{"formula": "trigonal Se", "sg": "P3221, no. 154", "xc": "r²SCAN+D3(BJ)", "calculated Eg (direct) [eV]": 1.409, "experimental value": "Se (β, P21/c): band gap = 1.74 eV"}
{"formula": "AlC2Ta3 MAX phase", "case": "[1-100] axis strained uniaxially by +1.5%", "xc": "PET-OMAD-S (machine-learned potential)", "minimum optical phonon frequency ω_min at the Γ point (imaginary modes negative) [cm-1]": 48.13}
{"formula": "rhombohedral BaNa4P2", "sg": "R-3m, no. 166", "xc": "PBEsol", "minimum optical phonon frequency ω_min at the Γ point (imaginary modes negative) [cm-1]": 67.03}
{"formula": "trigonal Al5AsInSb5", "sg": "P3m1, no. 156", "xc": "HSE06", "remark": "without LO-TO splitting", "highest optical phonon frequency at Γ [cm-1]": 363}
{"formula": "β-O5V2", "case": "[100] axis strained uniaxially by -1.2%", "xc": "HSEsol", "calculated Eg (direct) [eV]": 3.110, "experimental value": "unstrained O5V2 (Pmmn): smallest direct gap = 2.3 eV (powder, diffuse reflectance)"}
{"formula": "monoclinic As2Rh", "sg": "P21/c, no. 14", "xc": "GW (G0W0 from HSE06)", "calculated Eg (direct) [eV]": 1.074, "experimental value": "optical gap = 1.15 eV (powder, 298 K, diffuse reflectance)"}
{"formula": "MgZr3P", "sg": "Pm-3m", "xc": "PBEsol", "bulk elastic modulus [GPa]": 100}
{"formula": "rhombohedral perovskite KNbO3", "case": "+2.4% biaxial strain parallel to (11-20)", "xc": "PBEsol", "volume [Å3/atom]": 13.3, "experimental value": "unstrained KNbO3 (P4mm): volume = 12.98 Å³/atom (diffraction)"}
{"formula": "cubic Nb3Se", "sg": "Pm-3n, no. 223", "xc": "LDA", "volume [Å3/atom]": 16.2}
{"formula": "triclinic AsF4O4Sb3", "sg": "P1, no. 1", "xc": "SevenNet-l3i5+D3(BJ) (machine-learned potential)", "remark": "doubtful: it relaxed to a cell whose proportions differ from the given one's by over 8%", "VRH shear modulus G [GPa]": 10.78, "Young's modulus (Voigt–Reuss–Hill average) [GPa]": 25.67, "maximum zone-centre vibrational frequency of the computational cell [cm-1]": 727.1, "AsOF–SbOF mixing energy (P21 endmembers as reference) [meV atom⁻¹]": 8.238, "ν (Hill average)": 0.190}
{"formula": "Zr6WPt", "sg": "I4/mmm", "case": "-2.4% uniaxial strain along [110]", "xc": "PET-MAD-S 1.6 (machine-learned potential)", "volume [Å3/atom]": 20.9}
{"formula": "monoclinic ordered LaSn0.25Ge0.75", "sg": "Cm, no. 8", "case": "-1% biaxial strain parallel to (010)", "xc": "HSE06", "calculated band gap [eV]": 0.00}
{"formula": "rhombohedral HfN2VZr", "sg": "R3m, no. 160", "xc": "r²SCAN", "ρ0 × λ (∥ c) [10⁻¹⁶ Ω m²]": 8.874}
{"formula": "rhombohedral InS3Sc", "sg": "R3c, no. 161", "case": "in the unit cell of ScBiS3", "xc": "revPBE0", "calculated band gap [eV]": 2.93}
{"formula": "HfS", "sg": "P63/mmc", "xc": "HISS", "volume [Å3/atom]": 16.7}
{"formula": "Cs2BaCa2Se4", "sg": "C2/m", "xc": "r²SCAN+D3(BJ)", "remark": "doubtful: it includes the strain energy of another functional's geometry", "formation energy per atom [eV/atom]": -1.89}
{"formula": "HfW2VC4", "sg": "P4/mmm", "xc": "PBEsol", "electronic DOS in a window of about ±0.2 eV centered on the Fermi energy [states/eV per atom]": 0.444, "VRH shear modulus G [GPa]": 215.9, "Young's modulus (Voigt–Reuss–Hill average) [GPa]": 533.4, "C11 [GPa]": 725.6, "C12 [GPa]": 132.9, "C13 [GPa]": 138.9}
{"formula": "orthorhombic Br4O4Sc3V", "sg": "Fmm2, no. 42", "case": "at a pressure of 6 GPa", "xc": "rVV10", "volume [Å3/atom]": 17.9}
{"formula": "tetragonal AsTaY", "sg": "I4/mmm, no. 139", "case": "+2.25% biaxial strain parallel to (001)", "xc": "MS-B86bl", "electronic DOS in a window of about ±0.2 eV centered on the Fermi energy [states/eV per atom]": 0.616, "E_strain [meV atom⁻¹]": 15.68, "average in-plane stress (tensile positive) [GPa]": 5.288}
{"formula": "tetragonal PdPtTi4", "sg": "P4/mmm, no. 123", "xc": "HSE06", "formation energy per atom [eV/atom]": -0.65}
{"formula": "trigonal RuZr2", "sg": "P-3m1, no. 164", "xc": "PBEsol", "remark": "without LO-TO splitting", "highest optical phonon frequency at Γ [cm-1]": 214}
{"formula": "Ge3SnTe4", "sg": "I-42m", "xc": "PBEsol", "minimum optical phonon frequency ω_min at the Γ point (imaginary modes negative) [cm-1]": -80.28}
{"formula": "tetragonal Rh6SnW", "sg": "P4/mmm, no. 123", "xc": "PET-OMat-S (machine-learned potential)", "remark": "without LO-TO splitting", "highest optical phonon frequency at Γ [cm-1]": 224}
{"formula": "rhombohedral Cd2MgO5Zn2", "sg": "R3m, no. 160", "case": "-2% biaxial strain parallel to (10-10)", "xc": "r²SCAN+rVV10", "E_strain [meV atom⁻¹]": 5.501, "average in-plane stress (tensile positive) [GPa]": -3.257}
{"formula": "tetragonal Cu2RuZr", "sg": "P4/mmm, no. 123", "xc": "PBEsol", "direction-averaged ρλ [10⁻¹⁶ Ω m²]": 33.02, "product of resistivity and electron mean free path in the ab plane [10⁻¹⁶ Ω m²]": 30.67, "ρ0 × λ (∥ c) [10⁻¹⁶ Ω m²]": 39.02, "ν (Hill average)": 0.314, "longitudinal wave speed cL in a polycrystal [km/s]": 5.494, "S-wave velocity of the polycrystalline material [km/s]": 2.862}
{"formula": "rhombohedral CaCl6Na2Sn", "sg": "R3, no. 146", "xc": "r²SCAN", "electron band mass [m_0]": 1.53}
{"formula": "rhombohedral H6MnNa3", "sg": "R-3, no. 148", "xc": "PBEsol", "net spin moment [μB per atom]": 0.20}
{"formula": "tetragonal PdPt6Ti", "sg": "P4/mmm, no. 123", "case": "+2% biaxial strain parallel to (001)", "xc": "r²SCAN", "unit cell dimension a [angstrom]": 5.668, "c-axis lattice parameter [angstrom]": 3.814, "ρ [g/cm³]": 17.95, "nearest-neighbor distance averaged over all atoms [angstrom]": 2.750, "shortest Ti–neighbor distance in the first coordination shell [angstrom]": 2.734, "largest Ti–ligand distance in the first coordination shell [angstrom]": 2.834}
{"formula": "L12 Pd3Ti", "sg": "Pm-3m, no. 221", "xc": "r²SCAN", "remark": "without LO-TO splitting", "highest optical phonon frequency at Γ [cm-1]": 214}
{"formula": "ScAu4Sn", "sg": "P6/mmm", "xc": "LDA", "calculated band gap [eV]": 0.00}
{"formula": "trigonal As2Se3", "sg": "P-3m1, no. 164", "xc": "HSE06+D3", "volume [Å3/atom]": 23.2, "experimental value": "As2Se3 (P21/c): volume = 25.93 Å³/atom (diffraction)"}
{"formula": "SrO2", "sg": "Cmcm", "case": "+1.5% uniaxial strain along [001]", "xc": "PBEsol", "static k value": 7.3}